[DFT (PBEsol)] Al5N2P2Sb (space group R3m), +2.25% uniaxial strain along [11-20]: mean atomic volume = 17 A^3/atom
[PBEsol+DMFT] Mo4Rh (space group R-3m): largest paramagnetic-state d-shell local moment at long times = 0.125 Bohr magnetons, largest instantaneous d-shell magnetic moment = 1.756 Bohr magnetons, effective mass enhancement = 1.142
[r2SCAN+SOC] ScHf3Zr2 (space group P-62m): density of states within about 0.2 eV of the Fermi energy = 0.634 states/eV per atom
[r2SCAN meta-GGA] beryllium oxide (space group No. 136), biaxially strained by +1% in the (110) plane: unit-cell parameter a = 4.623 Å, unit-cell edge length c = 2.712 Å, mass per unit volume = 2.865 g/cc, mean NN distance = 1.625 Å, smallest first-neighbour distance of oxygen = 1.621 Å, longest center-to-vertex distance in the O coordination polyhedron = 1.681 Å; vs experiment: unstrained BeO (P42/mnm): a = 4.75, c = 2.47 Å (diffraction); unstrained BeO (β, tetragonal, P42/mnm): density = 2.69 g/cm³ (theoretical density, high-temperature phase)